| compound | space group | case | method | remark | result | measured |
|---|---|---|---|---|---|---|
| ordered Ge₁.₅Si₁.₅N₄ | P6̄ | under uniaxial strain of +1% in the [0001] direction | GGA-PBEsol | - | strain averaged over the two transverse directions -0.199 % | - |
| LuFe₂C | P6₂22 | - | GGA-PBE | - | enthalpy of formation -0.14 eV/atom | - |
| HgBi₃ | I4/mmm | - | WC | - | Fermi-surface average of v_F 9.879 10⁵ m/s | - |
| B2 CaTe | - | - | GGA-PBE | - | calculated E_gap 0.00 eV | CaTe (Fm-3m): optical gap 4.1 eV |
| InVN2Cl2 | Cm | -1% biaxial strain in the (100) plane | PET-MAD-S 1.6+D3(BJ) (machine-learned potential) | - | mean atomic volume 18.7 Å³ per atom | - |
| Fe₂RhO₄ | Fd3̄m | - | PBE+U | - | maximum atom-resolved spin moment 4.210 μ_B | - |
| HfGeO₄ | P4̄m2 | pressurized to 16 GPa | GGA-PBE | - | mean atomic volume 10.0 Å³ per atom | HfGeO4 (I41/a) at ambient pressure: volume 10.34 Å³/atom (diffraction) |
| ordered NaTa₀.₅Nb₀.₅O₃ | R3 | - | GW (G₀W₀@PBE) | - | calculated E_gap 3.98 eV | - |
| ZrSiO₄ | P2 | - | GGA-PBEsol | - | mass per unit volume 3.007 g/cc; average nearest-neighbor distance 1.715 angstrom; lattice constant a 5.606 angstrom; cell parameter along the b axis 5.800 angstrom; unit-cell edge length c 9.468 angstrom; conventional unit-cell parameter β 99.44 degrees | ZrSiO4 (zircon, I41/amd): density 4.6 g/cm³ (298 K) |
| ordered W₀.₅Mo₀.₅N | Pmc2₁ | +3% biaxial (100) strain at constant perpendicular cell length | SevenNet-l3i5 (machine-learned potential) | - | total energy per atom referenced to zero strain 47.00 meV per atom; average in-plane stress (tensile positive) 23.04 GPa | - |
| IrCo₃GeSi₃ | R3 | pressurized to 7.5 GPa | r²SCAN | - | mean atomic volume 11.3 Å³ per atom | - |
| ordered In₀.₁₂₅Ga₀.₆₂₅Al₀.₂₅N | I4̄m2 | - | GLLB-SC | - | electron effective mass m* 0.21 m_e | - |
| rutile TiO₂ | P4₂/mnm | +1.5% biaxial (001) strain at constant perpendicular cell length | GGA-PBEsol | doubtful | hole effective mass (harmonic mean over directions) 5.275 m_e | unstrained TiO2 (anatase, I41/amd): hole mass 0.8 m_e |
| HfSnS₄ | P3m1 | - | PBE0 | - | calculated E_gap 2.61 eV | - |
| paraelectric hexagonal YGaO₃ | - | pressurized to 3 GPa | HSE06@PBE | - | calculated min. direct gap 4.743 eV | - |
| As2OTe2 | P4/nmm | - | GGA-PBE | - | enthalpy of formation -0.12 eV/atom | - |